Simulation summary

Formula, Symmetry, Case, Method, Remark, Result, experiment
tetragonal TlInClBr, P4mm, [001] axis strained uniaxially by +2%, PBE0, -, computed direct band gap 3.164 eV, -
rhombohedral ordered AlAs₀.₅Sb₀.₅, R3m, -, GGA-PBE, -, "single-crystal elastic constant C33 115.0 GPa; single-crystal elastic constant C44 29.46 GPa; Voigt-Reuss-Hill Poisson ratio ν_VRH 0.253; empirically predicted hardness H_V 5.008 GPa; polycrystalline longitudinal sound velocity 5.077 km s⁻¹; speed of sound (shear waves, polycrystal) 2.920 km s⁻¹", -
orthorhombic ordered InTe₀.₅S₀.₅, Fmmm, -1.6% (001) biaxial strain, GGA-PBEsol, -, total energy per atom referenced to zero strain 3.701 meV atom⁻¹; ⟨σ_∥⟩ (tension positive) -1.174 GPa, -
Ca2CrReO6, Fm-3m, on the lattice of Sr2CrReO6, PBE+U, doubtful, magnetic moment per atom 0.10 μ_B/atom, -
hexagonal niobium(III) nitride (NbN), P6₃mc, -, rSCAN, -, density of states within about 0.2 eV of the Fermi energy 0.266 states/eV per atom; average Fermi velocity 3.317 10⁵ m/s, -
Bi₅SbS₉, -, nanosheet, HSE06@PBE, -, CBM depth below vacuum 5.10 eV, -
MnTe2, Pa-3, -, DFT-LDA, -, density of states within about 0.4 eV of the Fermi energy 0.943 states/eV per atom; degree of spin polarisation around E_F -79.67 %; largest local magnetic moment (spin contribution) 1.119 Bohr magnetons, "ordered moment 4.28 μB (for Mn, at 4 K)"
cubic Tl₂TeCl₆, Fm3̄m, +0.75% (001) biaxial strain, SevenNet-0 (machine-learned potential), -, mean atomic volume 31.3 Å3/atom, unstrained Tl2TeCl6 (Fm-3m): volume 28.68 Å³/atom (diffraction)
rhombohedral Pb₃ZnS₄, R3̄m, -, PET-MAD-S 1.6 (machine-learned potential), without LO-TO splitting, highest Γ-point phonon frequency 264 1/cm, -
tetragonal lithium orthoarsenate (Li₃AsO₄), I4/mmm, -, SevenNet-0 (machine-learned potential), -, formation energy from the elements -1.72 eV atom⁻¹, "Li3AsO4 (Pmn21): formation enthalpy -1702.4 kJ/mol, or -2.2055 eV/atom (298.15 K)"
GaCoO3, Pm-3m, on the lattice of InCoO3, GGA-PBEsol, doubtful, magnetic moment per atom 0.35 μ_B/atom, -
orthorhombic SnAl₂, Immm, -, GGA-PBE, -, maximum distance from Sn to its first-shell neighbors 3.219 Å, -
orthorhombic Fe₄Co₃Ni, Cmmm, [010] axis strained uniaxially by +0.75%, SevenNet-0 (machine-learned potential), doubtful: it relaxed to a cell whose proportions differ from the given one's by over 8%, mean atomic volume 11.5 Å3/atom, -
SnSi3O8, C2, -1.2% biaxial strain in the (001) plane, mBJ, -, computed band gap E_g 5.70 eV, -
SnWO5, I4mm, -, PET-OMAD-S (machine-learned potential), -, frequency of the lowest Γ-point optical mode (negative values denote imaginary frequencies) -151.8 1/cm, -
cubic NaBaZrBiO₆, F4̄3m, "(001) plane strained biaxially by +1%, remaining dimensions unchanged", PET-OMat-S (machine-learned potential), -, total energy per atom referenced to zero strain 2.984 meV atom⁻¹; ⟨σ_∥⟩ (tension positive) 3.106 GPa, -